formula	space group	functional	V/N [Å³/atom]	lab value
Cu2MnSn	Cmcm	PET-OMat-S (machine-learned potential)	15.0	Cu2MnSn (Fm-3m): volume 14.72 Å³/atom (diffraction)